DFT results

Q: What does revPBE give for C15 Bi2Rb (+2% biaxial strain parallel to (001)) (remark: doubtful: the k-mesh, or the interpolation on it, may be too coarse)?
A: The DOS near E_F (about ±0.2 eV) is 0.664 states/eV per atom.

Q: What does PBE+D3(BJ) give for Na (space group Im-3m, No. 229)?
A: The C44 is 7.00 GPa and the Poisson's ratio (Hill) is 0.337.
Experimentally, it has a C44 of 4.2 GPa (300 K) and a Poisson's ratio of 0.34 (bcc, 298 K, annealed).

Q: What does GW (G0W0@PBE) give for 3C-CSi?
A: The calculated direct gap E_g,dir is 5.566 eV.
As measured, it has a smallest direct gap of 6.0 eV (3C, 298 K).

Task: estimate the LDA (VWN) result for fluorite-type Al2Cu (space group Fm-3m, No. 225) (remark: doubtful: it includes the strain energy of another functional's geometry).
Answer: ΔE relative to I4/mcm -24.94 meV per atom

Q: What does GW (G0W0@PBEsol) give for HfO6SnSr2 (space group Fm-3m, No. 225)?
A: The calculated energy gap is 5.74 eV.

Task: estimate the PBE result for AlAs3Ga5P3 (space group Pm, No. 6).
Answer: atomic volume 22.2 Å³ per atom

Task: estimate the PBEsol result for ordered Mg0.75Zn0.25O (space group Pmm2, No. 25) ((010) plane strained biaxially by +1.5%, remaining dimensions unchanged) (remark: without LO-TO splitting).
Answer: highest-frequency Γ mode without LO–TO splitting 529 1/cm

Q: What does HSE06@PBE give for ZnTe (space group F-43m) (at 1 GPa)?
A: The calculated energy gap is 2.02 eV.
As measured, ZnTe (F-43m) at ambient pressure has a band gap of 2.39 eV (2 K).

Q: What does PET-OMat-S (machine-learned potential) give for K2O6SnW (space group P4/mmm, No. 123)?
A: The atomic volume is 13.5 Å³ per atom.

Q: What does GW (G0W0@PBE) give for ordered InP0.5As0.5 (space group P-4m2, No. 115) (-1% biaxial strain parallel to (100))?
A: The calculated direct gap E_g,dir is 0.756 eV.

Task: estimate the SevenNet-0 (machine-learned potential) result for AuCuSn8 (space group C222) (remark: without LO-TO splitting).
Answer: highest-frequency Γ mode without LO–TO splitting 131 1/cm

Task: estimate the rigid-ion Morse (force field) result for BaO6SnSrTi (space group F-43m, No. 216).
Answer: atomic volume 13.1 Å³ per atom

Task: estimate the PBEsol result for a sheet of Ni2SeTe.
Answer: calculated energy gap 0.00 eV

Q: What does PBEsol give for ordered Sn0.5Si0.5O2 (space group P2_1, No. 4) (+0.5% biaxial strain parallel to (010))?
A: The atomic volume is 14.8 Å³ per atom.

Q: What does PBE give for full-Heusler Co2FeIn (uniaxial strain ε = +2% along [111]) (remark: doubtful)?
A: The DOS near E_F (about ±0.2 eV) is 0.358 states/eV per atom and the near-E_F spin polarization is 15.05 %.

Q: What does HSE06@PBE give for BrF2NY2 (space group P-6m2, No. 187) (3 GPa)?
A: The calculated energy gap is 4.04 eV.

Task: estimate the PBEsol result for Pb2Se3Sn (space group P-3m1, No. 164).
Answer: density ρ 7.731 g/cm³, nearest-neighbor distance averaged over all atoms 3.009 Å, lattice constant a 4.267 Å, length of lattice vector c 10.49 Å and average distance from the Se site to its 6 nearest neighbors 3.021 Å

Q: What does PBEsol+D3(BJ) give for Ca2CdCl8Sn (space group P4mm, No. 99) (4.5 GPa)?
A: The calculated energy gap is 1.43 eV.

Q: What does PBE give for Ho2Mn12P7 (space group P-6, No. 174)?
A: The formation enthalpy is -0.71 eV atom⁻¹.

Q: What does r²SCAN give for ordered Cd0.5Zn0.5O (space group Cm, No. 8) (starting from monoclinic Cm structure 2)?
A: The density ρ is 6.221 g/cm³, the nearest-neighbor distance averaged over all atoms is 2.029 Å, the lattice constant a is 12.40 Å, the lattice parameter b is 3.406 Å, the length of lattice vector c is 6.001 Å and the angle β between the conventional lattice vectors a and c is 117.9 degrees.

Q: What does LDA give for BiS2 (space group P63/mmc)?
A: The DOS near E_F (about ±0.2 eV) is 0.844 states/eV per atom.

Task: estimate the PBEsol result for CdSeTeZn (space group Pmm2, No. 25).
Answer: calculated direct gap E_g,dir 0.336 eV

Q: What does r²SCAN give for Mn2O6PSb (space group Cmcm, No. 63)?
A: The maximum local spin moment is 4.540 Bohr magnetons.

Task: estimate the MS2 result for ordered Sn0.5Ge0.5Te2 (space group P-3m1, No. 164) (remark: doubtful).
Answer: DOS near E_F (about ±0.2 eV) 0.678 states/eV per atom